{"compound": "PtHgF₆", "space_group": "R-3", "method": "DFT (PBEsol)", "lowest optical phonon at the zone centre (negative if imaginary) [cm⁻¹]": 99.46, "mean electronic relative permittivity": 3.826, "long-wavelength refractive index (mean over directions)": 1.956, "birefringence (extraordinary less ordinary index)": 0.090}
{"compound": "Al₂CO (aluminum monoxycarbide)", "space_group": "P-4m2", "method": "DFT (PBEsol)", "elastic Debye temperature [K]": 812.5}
{"compound": "Sc₂ZnIn", "space_group": "P4/mmm", "method": "DFT (PBEsol)", "elastic Debye temperature [K]": 333.6}
{"compound": "Tl₂CdZnF₆", "space_group": "P4/mmm", "system": "+2.4% biaxial strain in the (001) plane, other dimensions held", "method": "DFT (PBEsol)", "remark": "without LO-TO splitting", "highest zone-center phonon [cm-1]": 445}
{"compound": "CsMg₂Zn₂As₃", "space_group": "Pmmm", "method": "DFT (PBEsol)", "remark": "doubtful", "mean electronic relative permittivity": 10.11, "mean lattice thermal conductivity at 300 K [W/(m K)]": 1.506, "mean lattice thermal conductivity at 300 K with a single isotope of each element [W/(m K)]": 1.528, "long-wavelength refractive index (mean over directions)": 3.180}
{"compound": "Li₂CdSnSe₂Te₂", "space_group": "C2", "method": "SevenNet-0 (machine-learned potential)", "formation energy [eV/atom]": -0.7}
{"compound": "LuYRu2Si2", "space_group": "P4mm", "method": "PET-OMat-S (machine-learned potential)", "volume [Å³/atom]": 19}
{"compound": "Ni₄SnSiO₈", "space_group": "F-43m", "method": "DFT (PBEsol)", "formation energy [eV/atom]": -1.3}
{"compound": "Hf₂Sb", "space_group": "Fmmm", "method": "hybrid DFT (HSE06)", "density of states within about 0.4 eV of the Fermi level [states/eV per atom]": 0.494}
{"compound": "rutile chromium dioxide", "method": "PBEsol+U", "remark": "not the ground state", "volume [Å³/atom]": 10, "observed": "volume 9.50 Å³/atom (diffraction)"}
{"compound": "Ta₂RuAl₃", "space_group": "R-3m", "method": "DFT (r2SCAN)", "volume [Å³/atom]": 15}
{"compound": "CuGaS₂ (copper gallium sulfide)", "space_group": "P6₃/mmc", "method": "DFT (PBEsol)", "calculated smallest direct gap [eV]": 0.543, "observed": "CuGaS2 (chalcopyrite, I-42d): band gap 2.49 eV (direct)"}
{"compound": "K₃NaMoWO₈", "space_group": "P3m1", "system": "+0.5% uniaxial strain along [11-20]", "method": "DFT (PBEsol)", "energy relative to the unstrained cell [meV/atom]": 0.060, "uniaxial stress, positive in tension [GPa]": 0.215}
{"compound": "BaSrTa₄O₁₂", "space_group": "P2/m", "method": "r2SCAN+rVV10", "remark": "doubtful: it includes the strain energy of another functional's geometry", "energy of mixing from BaTa2O6 and SrTa2O6 in the Pbam structure [meV/atom]": 3.550}
{"compound": "Ca2Ni3Sn", "space_group": "R-3m", "method": "SevenNet-l3i5 (machine-learned potential)", "bulk modulus [GPa]": 81}
{"compound": "CdHg₂Zn₂Se₅", "space_group": "I-4m2", "system": "+2% biaxial strain in the (001) plane, other dimensions held", "method": "DFT (r2SCAN)", "remark": "without LO-TO splitting", "highest zone-center phonon [cm-1]": 202}